| crystal | symmetry | system | functional | result | experiment |
|---|---|---|---|---|---|
| Cs2Al2Sb2O7 | P-3m1 | - | AFQMC on cohesion (with the RPA's size correction) | cohesive energy from auxiliary-field quantum Monte Carlo 4.92 eV/atom; relative correlation contribution to the cohesive energy 39 % | - |
| Sr2P2Se6 | P21/c | - | G0W0@r2SCAN | minimum direct G0W0 band gap (r2SCAN starting point) 3.85 eV; difference between the direct and fundamental band gaps (G0W0 from r2SCAN) 0.00 eV | - |
| CuTaO₃ | #12 | - | derived from the RPA on the volume (on r2SCAN's orbitals) | theoretical density from the RPA equilibrium volume 7.08 g/cm3 | - |
| Mn₃Ir | #194 | - | DFT (r2SCAN) | energy lowering from the most stable collinear to a non-collinear spin structure 49.1 meV per magnetic atom; energy lowering due to spin noncollinearity with the structure frozen 49.8 meV per magnetic atom; E(lowest coplanar or collinear) − E(noncoplanar) 0.0 meV per magnetic atom; energy gain of the lowest magnetic state found (collinear or noncollinear) over the trial's own order 56.7 meV per magnetic atom; angle between moments on the nearest non-collinearly aligned neighbours 120 deg; net magnetic moment per magnetic atom with unconstrained spin directions 0.00 μB | - |
| La2Rh3Ga | R-3m | - | the RPA on formation and cohesion (on r2SCAN's orbitals) | ΔEf^RPA -0.757 eV/atom | - |
| Ba3IrO6 | C2/m | - | hybrid DFT (HSE06) | calculated E_gap 1.9 eV | - |
| ullmannite-type PdSbS | P213 | - | PBEsol+DMFT at 600 K with a fixed double counting, paramagnetic | energy gap from paramagnetic DMFT 0.0 eV; DMFT mass renormalization 1.04; Sommerfeld coefficient γ per formula unit from DMFT 1.9 mJ/(mol K²); largest instantaneous local magnetic moment along one axis from DMFT 0.82 μB; maximum persistent local magnetic moment along one axis in the paramagnetic state (DMFT) 0.00 μB | - |
| AuSiP | #160 | - | GW (G0W0@HSE06) | calculated E_gap 1.6 eV | - |
| CuZn2GaTe4 | I-42m | - | r2SCAN+rVV10 | volume per atom 27 Å³ per atom | - |
| PbCu₂Se₂S | #36 | (310) surface | DFT (r2SCAN) | surface energy γ 0.2 J m-2 | - |
| rock salt GeSe | - | - | DFT (r2SCAN) | volume per atom 22 Å³ per atom | GeSe (Pnma): volume = 22.57 Å³/atom (diffraction) |
| Cu₅V₂O₁₀ | #2 | - | r2SCAN+DMFT at 600 K | proportion of states on the magnetic ions at the poorer edge of the DMFT band gap, defined as 0 if the gap is absent or set by a broad band 45 % | - |
| Ti6PdIn | Pm-3 | (210) surface | DFT (r2SCAN) | surface energy γ 1.8 J m-2 | - |
| Rb₃AuGe₄ | #59 | temperature: 300 | DFT (r2SCAN) | κL along c at room temperature (r2SCAN-BTE) 0.80 W/(m K) | - |
| Cu3VO6 | Cmc21 | - | r2SCAN+U | net spin moment 0.0 μ_B/atom | - |
| LiLaBi₂ | #129 | - | DFT (r2SCAN) | bulk modulus B0 44 GPa | - |
| Sr₃Zr₂O₇ | #139 | - | DFT (r2SCAN) | net spin moment 0.0 μ_B/atom | - |
| Ti₆ON₅ | #12 | - | DFT (r2SCAN) | modulus of rigidity 176 GPa; modulus of elasticity in tension 435 GPa | - |
| NbTe₄ | #124 | (210) surface | r2SCAN+rVV10 | E_vac − EF 4.2 eV | - |
| Sc₂OSe₂ | #12 | - | DFT (r2SCAN) | net spin moment 0.0 μ_B/atom | - |
| B-phase VO₂ | - | - | r2SCANh | calculated E_gap 0.4 eV | band gap = 0.6 eV (give or take 0.1, in a phase that strain holds, at an unstated temperature, by infrared spectroscopy and ellipsometry, on a twinned crystal) |
| D019 Mn₃Ge | - | - | DFT (r2SCAN) | mass density 7.22 g/cm3; energy above the convex hull of competing phases 36 meV per atom; E_coh per atom 3.51 eV/atom; total density of states (TDOS) at EF 0.59 per eV per atom | - |
| Na₂ZnSn₃ | #8 | - | DFT (r2SCAN) | mass density 4.96 g/cm3; energy above the convex hull of competing phases 24 meV per atom; E_coh per atom 2.40 eV/atom; total density of states (TDOS) at EF 0.20 per eV per atom | - |
| TiRhSb | P4/nmm | - | r2SCANh | volume per atom 17 Å³ per atom | - |